Computed values

1. Al₇GaP₈ in R3m, +2% biaxial strain in the (11-20) plane: PET-MAD-S 1.6+D3(BJ) (machine-learned potential) energy relative to the unstrained structure 8.771 meV/atom, mean in-plane stress σ_∥ (positive = tensile) 3.382 GPa
2. InNaS₂ in R3̄m: MACE-MPA-0 (machine-learned potential) mean atomic volume 22 Å³/atom [measured: volume 20.76 Å³/atom (diffraction)]
3. Cu₂Ga in I4/mmm: AM05 density of states within about 0.2 eV of the Fermi energy 0.252 states/eV per atom, average band velocity magnitude at E_F 10.64 10⁵ m/s
4. ZrSnS4, sheet: r2SCAN computed energy gap 0.6 eV
5. InBNSb in P3m1: PET-MAD-S 1.6 (machine-learned potential) lowest optical phonon frequency at Γ (imaginary shown as negative) 73.59 cm⁻¹
6. rhombohedral Sb in R3̄m, at 6 GPa: PBE (remark: doubtful) density of states within about 0.2 eV of the Fermi energy 0.129 states/eV per atom
7. Hf₂SrBaO₆ in P4/mmm: r2SCAN computed direct gap E_g,dir 4.487 eV
8. tetragonal perovskite TiPbO₃, -3.6% biaxial strain in the (110) plane, other dimensions held: HSE06 computed energy gap 3.0 eV